Computed values

| crystal | symmetry | expt. | functional | remark | E<sub>form</sub> [eV atom⁻¹] |
|---|---|---|---|---|---|
| PdCo<sub>2</sub>Si<sub>2</sub> | P4/mbm | - | PBEsol | - | -0.62 |
| PtNi<sub>2</sub>Ru<sub>5</sub> | Cm | - | SOGGA11 | doubtful: it includes the strain energy of another functional's geometry | 0.13 |
| Sr2OTe | Cmcm | - | r²SCAN+D4 | doubtful: it includes the strain energy of another functional's geometry | -2.45 |
| Bi<sub>2</sub>AgCu<sub>3</sub>O<sub>6</sub> | P2<sub>1</sub>/c | - | PBEsol | - | -0.73 |
| In<sub>5</sub>N<sub>3</sub>As<sub>2</sub> | R-3m | - | PBEsol | - | 0.23 |
| GaCuPt<sub>4</sub> | C2/m | - | SevenNet-0 (machine-learned potential) | - | -0.30 |
| Cu2SnS3 | Fdd2 | Cu2SnS3 (Cc): formation enthalpy -263.8 kJ/mol (powder, measured enthalpy of 2CuS + SnS reaction) | r²SCAN+SOC | doubtful: it includes the strain energy of another functional's geometry | -0.44 |
| chalcopyrite InAgS<sub>2</sub> | I-42d | - | HSE06 | - | -0.55 |
| BaCaF2 | R-3m | - | GAM | doubtful: it includes the strain energy of another functional's geometry | -2.83 |
| CuSrGe | P6<sub>3</sub>/mmc | - | N12 | doubtful: it includes the strain energy of another functional's geometry | -0.27 |
| SnCdTlKTe<sub>4</sub> | I222 | - | optB88-vdW | doubtful: it includes the strain energy of another functional's geometry | -0.50 |
| CaSr<sub>2</sub>O<sub>3</sub> | Fddd | - | BLYP | doubtful: it includes the strain energy of another functional's geometry | -3.19 |
| Ni<sub>2</sub>CuCo<sub>3</sub>Mn<sub>2</sub> | Fmmm | - | PET-OMat-S (machine-learned potential) | - | 0.03 |
| HfRu2Ge | Fm-3m | - | r2SCAN | - | -0.70 |
| LaScTa2O8 | P2 | - | HSE06 | - | -3.34 |
| Ta2MoS5Se | Cm | - | LDA | doubtful: it includes the strain energy of another functional's geometry | -1.11 |
| GaRu<sub>2</sub>Sc<sub>2</sub>Hf | I4/mmm | - | PET-OMAD-S (machine-learned potential) | - | -0.65 |
| Sc<sub>5</sub>GeSe<sub>2</sub>S<sub>3</sub> | C2/m | - | PET-OMAD-S (machine-learned potential) | - | -1.73 |
| Sc3PtGa5 | P-62m | - | HSE06 | doubtful: it includes the strain energy of another functional's geometry | -0.91 |
| Cd<sub>2</sub>RbCsSbAs | Imm2 | - | PBEsol+D3(BJ) | doubtful: it includes the strain energy of another functional's geometry | -0.37 |
| Ti<sub>3</sub>Ta<sub>2</sub>C<sub>5</sub> | Immm | - | HSE06 | doubtful: it includes the strain energy of another functional's geometry | -0.98 |
| Sc<sub>4</sub>Y<sub>4</sub>As<sub>4</sub>BiSb<sub>3</sub> | R3m | - | r²SCAN+SOC | doubtful: it includes the strain energy of another functional's geometry | -1.43 |
| AlGe<sub>2</sub>Sb | I-42d | - | PET-OMat-S (machine-learned potential) | - | 0.04 |
| Al<sub>2</sub>In<sub>4</sub>P<sub>3</sub>As<sub>3</sub> | R3 | - | PBEsol | - | -0.27 |